Simulation summary

Q: What does GGA-PBEsol give for a (11-20) slab of indium gallium aluminum phosphide InGa2Al2P5 (space group #160) (3.9 Å thick film)?
A: The electron affinity (EA) is 3.81 eV.

Task: estimate the GGA-PBEsol result for a (010) slab of magnesium cobalt fluoride MgCoF4 (space group #65) (6.6 Å thick film).
Answer: electron affinity (EA) 5.06 eV

In the lab, SiO2 (amorphous) shows an electron affinity of 0.9 eV (300 K, approximate).
Q: What does GGA-PBE give for a (010) slab of SiO2 (space group #9) (13.2 Å thick film)?
A: The electron affinity (EA) is 4.99 eV.

Q: What does r²SCAN give for a (001) slab of zirconium titanium oxide ZrTiO4 (space group #12) (14.5 Å thick film)?
A: The electron affinity (EA) is 3.83 eV.

Q: What does PBE0@PBE give for the (11-20) surface of Ga3AlN4 (space group P3m1) (6.3 Å film)?
A: The electron affinity (EA) is 3.09 eV.

Q: What does rev-vdW-DF2 give for a sheet of GeBiSbTe4 (space group P21/m) (2 layers)?
A: The electron affinity (EA) is 4.39 eV.

As measured, MoTe2 (P63/mmc) has an electron affinity of 4.14 eV (film, 5.6 nm, UPS valence edge combined with the Tauc gap).
Q: What does LDA give for a sheet of 3R-MoTe2 (3-layer) (remark: doubtful)?
A: The electron affinity (EA) is 3.34 eV.

Task: estimate the LDA result for a sheet of cadmium zinc chloride CdZnCl4 (space group #12) (3-layer).
Answer: electron affinity (EA) 4.46 eV

In the lab, GeS (Pnma) shows an electron affinity of 4.11 eV (photoemission ionisation energy minus band gap).
Task: estimate the rev-vdW-DF2 result for a sheet of orthorhombic GeS (space group #62) (1L).
Answer: electron affinity (EA) 3.57 eV

Q: What does LDA give for a sheet of Sb2S3 (space group Pnma) (2 layers)?
A: The electron affinity (EA) is 4.48 eV.

Q: What does LDA give for a sheet of SbP (space group #39) (1L) (remark: doubtful)?
A: The electron affinity (EA) is 4.26 eV.

Q: What does PW91 give for a (010) slab of Al3GaPSb3 (space group #8) (4.2 Å thick film)?
A: The electron affinity (EA) is 3.54 eV.

In experiments on CdS (P63mc), the electron affinity is 4.66 eV (photoemission ionisation energy minus band gap).
Q: What does r²SCAN give for a (10-10) slab of wurtzite CdS (10.7 Å thick film)?
A: The electron affinity (EA) is 4.32 eV.

Task: estimate the GGA-PBE result for the (110) surface of cubic BAs (space group F-43m) (21.9 Å film).
Answer: electron affinity (EA) 4.79 eV

Task: estimate the LDA result for a (100) slab of scandium indium nitride Sc2InN3 (space group #12) (9.5 Å thick film).
Answer: electron affinity (EA) 4.34 eV

Task: estimate the GGA-PBE result for a (10-10) slab of wurtzite LiCl (3.4 Å thick film).
Answer: electron affinity (EA) 1.61 eV

Q: What does PBE0@PBE give for a (010) slab of lithium aluminum tantalum oxide Li4AlTaO6 (space group #38) (15.5 Å thick film)?
A: The electron affinity (EA) is 0.89 eV.

Task: estimate the GGA-PBEsol result for a (110) slab of Ge2Si3 (space group #12) (7.7 Å layer with hydrogen surface passivation).
Answer: electron affinity (EA) 3.38 eV

Experiment gives RbCl (Fm-3m) an electron affinity of 0.5 eV (film, photoelectric yield with synchrotron radiation).
Q: What does GGA-PBEsol give for a (001) slab of rocksalt RbCl (space group #225) (19.6 Å thick film)?
A: The electron affinity (EA) is 1.26 eV.

Q: What does r²SCAN give for the (001) surface of rutile MgF2 (space group P42/mnm) (13.7 Å film)?
A: The electron affinity (EA) is 1.31 eV.

Q: What does GGA-PBEsol give for the neutral S vacancy (V_S) (site 2 of 2) in a sheet of As2S3 (30-atom simulation cell)?
A: The electron affinity (EA) is 3.94 eV.

Task: estimate the GGA-PBEsol result for the (11-20) surface of K4PtNi (space group R-3m) (5.3 Å film).
Answer: electron affinity (EA) 1.90 eV

Experimentally, GaP (F-43m) has an electron affinity of 4 eV (300 K).
Q: What does LDA give for the (11-20) surface of wurtzite GaP (space group P63mc) (7.6 Å film)?
A: The electron affinity (EA) is 4.09 eV.

Task: estimate the LDA result for a sheet of BiSbSTe2 (space group #160) (2-layer) (remark: doubtful).
Answer: electron affinity (EA) 4.37 eV